DFT results

Task: estimate the r2SCANh result for orthorhombic Zn2Si2AsP3 [No. 17].
Answer: volume 19 A^3/atom

Q: What does DFT (PBE) give for cubic Sr2AlSbO6 [No. 225]?
A: The volume is 12 A^3/atom.

Q: What does r2SCAN meta-GGA give for Na2FeCrS4 [P2/m]?
A: The volume is 18 A^3/atom.

Q: What does r2SCAN meta-GGA give for orthorhombic K2NiAs2 [No. 63]?
A: The volume is 26 A^3/atom.
In the lab, K2NiAs2 (Cmcm) shows a volume of 26.32 Å³/atom (diffraction).

Q: What does DFT (PBE) give for monoclinic Lu2O2(SO4) [No. 15]?
A: The volume is 12 A^3/atom.

Q: What does DFT (PBE) give for rhombohedral CsTaCl6 [No. 148]?
A: The volume is 34 A^3/atom.

Task: estimate the r2SCAN meta-GGA result for orthorhombic LaCoSi2 [No. 63].
Answer: volume 18 A^3/atom

Task: estimate the DFT (PBE) result for monoclinic Cu4Mn3O8 [No. 12].
Answer: volume 11 A^3/atom

Q: What does DFT (PBE) give for tetragonal DyBi2O4I [No. 123]?
A: The volume is 19 A^3/atom.
Experimentally, it has a volume of 18.23 Å³/atom (diffraction).

Q: What does DFT (PBE) give for CdCr2Te4 [Fd-3m]?
A: The volume is 29 A^3/atom.

Q: What does r2SCAN meta-GGA give for monoclinic Na2GeO2Te [No. 9]?
A: The volume is 21 A^3/atom.

Q: What does r2SCAN+D4 give for As2I4·H2O [P1]?
A: The volume is 31 A^3/atom.

Task: estimate the r2SCAN+U result for tetragonal Rb2CrBr4 [No. 123].
Answer: volume 39 A^3/atom

Q: What does r2SCAN meta-GGA give for rhombohedral AgBiSe2 [R-3m]?
A: The volume is 25 A^3/atom.
Measurements on it find a volume of 24.77 Å³/atom (diffraction).

Q: What does r2SCAN+rVV10 give for monoclinic Rb2TeS2 [No. 15]?
A: The volume is 32 A^3/atom.

Q: What does DFT (PBE) give for trigonal SrGaGeH [No. 156]?
A: The volume is 20 A^3/atom.

Task: estimate the DFT (PBE) result for tetragonal Au2MoO4 [No. 141].
Answer: volume 92 A^3/atom

Q: What does r2SCAN meta-GGA give for beta-LiAsSe2?
A: The volume is 23 A^3/atom.
As measured, LiAsSe2 (Cc) has a volume of 21.74 Å³/atom (100 K, diffraction).

Q: What does r2SCAN+U give for monoclinic MoSi2O5(AsO4) [No. 7]?
A: The volume is 13 A^3/atom.

Task: estimate the r2SCAN+U result for Sr4Co2Fe2O11 [Fmmm].
Answer: volume 12 A^3/atom

Task: estimate the r2SCAN meta-GGA result for chalcopyrite LiGaTe2 [I-42d].
Answer: volume 30 A^3/atom

Q: What does r2SCAN meta-GGA give for orthorhombic Y2Ir3Si5 [No. 36]?
A: The volume is 16 A^3/atom.

Q: What does r2SCAN+rVV10 give for La2I3 [P-3m1]?
A: The volume is 37 A^3/atom.

Q: What does rev-vdW-DF2 give for orthorhombic In3BrCl2 [No. 63]?
A: The volume is 30 A^3/atom.

Task: estimate the r2SCAN meta-GGA result for rhombohedral Yb2AsS [No. 166].
Answer: volume 23 A^3/atom

Q: What does r2SCAN meta-GGA give for tetragonal Ba2Cu2CoO2S2 [No. 139]?
A: The volume is 17 A^3/atom.

Task: estimate the r2SCAN meta-GGA result for tetragonal NpPt2Ge2 [No. 129].
Answer: volume 19 A^3/atom

Q: What does r2SCAN meta-GGA give for V3BN [Cmcm]?
A: The volume is 10 A^3/atom.

Task: estimate the r2SCAN+U result for monoclinic CaFe2O4 [No. 15].
Answer: volume 12 A^3/atom

Q: What does r2SCAN meta-GGA give for cubic NbTc2Si [No. 225]?
A: The volume is 14 A^3/atom.

Task: estimate the r2SCAN+U result for Fe3(PO4)2 [P21/c].
Answer: volume 13 A^3/atom
As measured, Fe3(PO4)2 (P21/c) has a volume of 11.57 Å³/atom (diffraction).

Q: What does r2SCAN meta-GGA give for NbMn6Ir6 [Cmcm]?
A: The volume is 14 A^3/atom.